Si11C [Pm] ((001) plane strained biaxially by -0.5%) was studied in r²SCAN, where its longest center-to-vertex distance in the Si coordination polyhedron equals 2.435 Å and its out-of-plane strain normal to (001) equals 0.204 %.
LuAuSn [P63mc] (at 3 GPa) was studied in TPSS, where its density of states at the Fermi level equals 0.153 states/eV per atom.
Within LDA, CrRh3 [Pm-3m] (remark: without LO-TO splitting) is found to have a top zone-centre optical mode of 242 1/cm.
Within CHGNet 0.3.0 (machine-learned potential), Al5NP2As2 [R3m] is found to have a V/N of 20 Å³/atom.
Within GGA-PBE, AgCrTe2 [R3m] ((0001) plane strained biaxially by +2%) is found to have a min. optical phonon freq. at Γ (imag. as negative) of 53.44 1/cm.
Ge2Bi2S5 [Cm] was studied in GGA-PBEsol, where its V/N equals 24 Å³/atom.
Within GGA-PBEsol, NiO (nickel(II) oxide) [Fm-3m] (under 20 GPa) (remark: doubtful) is found to have a V/N of 8 Å³/atom. Experimentally, NiO (Fm-3m) at ambient pressure has a volume of 9.08 Å³/atom (diffraction).
Within GGA-PBE, HfNiSi [Pnma] is found to have a theoretical band gap on the k-point mesh, which may exceed the true gap (0 if below 0.1 eV) of 0.00 eV.
beta-sodium disulfide [P63/mmc] was studied in GGA-PBE, where its V/N equals 23 Å³/atom. Experimentally, NaS (R-3m) has a volume of 26.23 Å³/atom (diffraction).
B2 IrAl [Pm-3m] (under 4 GPa) was studied in vdW-DF-C09, where its theoretical energy band gap equals 0.0 eV.
YNi2Si2 [I4/mmm] was studied in GGA-PBE, where its density of states within about 0.2 eV of the Fermi energy equals 0.634 states/eV per atom, its G_H equals 72.09 GPa, its E_VRH equals 183.8 GPa, its stiffness matrix element C11 equals 235.3 GPa, its stiffness matrix element C12 equals 62.97 GPa and its stiffness matrix element C13 equals 102.3 GPa.
Zn2SSe [P-4m2] was studied in GGA-PBE (remark: without LO-TO splitting), where its top zone-centre optical mode equals 270 1/cm.
WPI [P-6m2] was studied in TPSS, where its density of states within about 0.2 eV of the Fermi energy equals 0.572 states/eV per atom.
Within GGA-PBEsol, CaPb3 [Pm-3m] (remark: doubtful) is found to have a density of states within about 0.2 eV of the Fermi energy of 0.371 states/eV per atom and a mean Fermi speed of 5.449 10⁵ m/s.
Mg3ZnO4 [Cmmm] was studied in LDA, where its relative total energy (P3m1 phase taken as zero) equals -92.79 meV atom⁻¹.
NbMo2HfS8 [P-6m2] was studied in PBE+D3(BJ), where its V/N equals 19 Å³/atom.
Within GGA-PBEsol, wurtzite aluminum nitride is found to have a theoretical E_g^dir of 4.107 eV. Experimentally, it has a band gap of 6.2 eV (2H, 300 K).
Within MACE-MPA-0 (machine-learned potential), 3C-germanium carbide ((001) plane strained biaxially by +2%) is found to have an E_strained − E_unstrained of 8.769 meV atom⁻¹ and an avg. in-plane stress (+ = tension) of 5.607 GPa.
NbMo3S7Se [P3m1] (-1% biaxial strain in the (0001) plane) was studied in PBE+D3(BJ), where its V/N equals 18 Å³/atom.
Within GGA-PBEsol, NbOTe [Cmmm] is found to have a D_calc of 7.199 g/cc, a mean NN distance of 2.294 Å, a cell length a of 6.700 Å, a cell length b of 9.974 Å, a c of 3.266 Å and a mean distance between the tellurium site and the 3 closest atoms of 2.757 Å.
NaPSe2 [C2/m] was studied in GGA-PBE (remark: doubtful), where its average electron effective mass equals 0.52 m₀.
Hf2ZrTiO8 [I-4] ((100) plane strained biaxially by +2.4%) was studied in HSE, where its theoretical energy band gap equals 5.1 eV.
NiPbC [F-43m] was studied in r²SCAN, where its E_f equals 1.5 eV atom⁻¹.
AuAlPt2F12 [P-1] was studied in GGA-PBEsol, where its E_f equals -1.7 eV atom⁻¹.